| formula | symmetry | theory | cell volume per atom [Å3/atom] | expt. |
|---|---|---|---|---|
| OsO₃ | P6/mmm | r²SCAN+SOC | 10.4 | - |
| AlAgU | P6₃/mmc | SCAN+rVV10 | 19.0 | - |
| rhombohedral NiMnLa₂O₆ | R3̄ | PET-OMat-S (machine-learned potential) | 12.0 | - |
| C₄H₄FN₃O | P2₁/c | HSE06+D3 | 9.4 | volume = 9.46 Å³/atom (150 K, diffraction) |